DFT results

Calculations on trigonal HfPt3S6Se2 (P3m1) with optPBE-vdW yield a volume per atom of 21.5 Å^3/atom.

With r2SCAN, we obtain for BaCdSn (P63/mmc) a volume per atom of 34.4 Å^3/atom.

Calculations on tetragonal intermetallic Ti2CuIn (P4/mmm) with PET-OMat-S (machine-learned potential) yield a volume per atom of 16.8 Å^3/atom.

With PBEsol, we obtain for Ta6AlGe (Pm-3) a volume per atom of 16.9 Å^3/atom.

Calculations on trigonal platinum iridium nickel silicide (PtIrNi2Si2) (P3m1) with r2SCAN yield a volume per atom of 13.2 Å^3/atom.

With SCAN, we obtain for tetragonal ruthenium gallium phosphide (Ru2GaP) (P4/mmm) a volume per atom of 12.7 Å^3/atom.

With r2SCAN, we obtain for tetragonal cesium gallium iodide (Cs4GaI5) (I4) a volume per atom of 54.9 Å^3/atom.

With PET-MAD-S 1.6 (machine-learned potential), we obtain for orthorhombic HgSe4TeZn4 (Imm2) a volume per atom of 25.1 Å^3/atom.

Calculations on monoclinic tin molybdenum sulfide (SnMoS4) (Cm) (+1.5% biaxial strain in the (100) plane) with r2SCAN+rVV10 yield a volume per atom of 21.0 Å^3/atom.

With PBEsol, we obtain for tetragonal intermetallic MoNbAl2 (P4/mmm) a volume per atom of 15.7 Å^3/atom.

Calculations on cubic cadmium zinc oxide (Cd3ZnO4) (P-43m) with LDA+U yield a volume per atom of 14.3 Å^3/atom.

With LDA, we obtain for cubic tricopper arsenide (Pm-3m) a volume per atom of 22.1 Å^3/atom. When Cu3As (P-3c1) is measured, the volume is 13.48 Å³/atom (diffraction).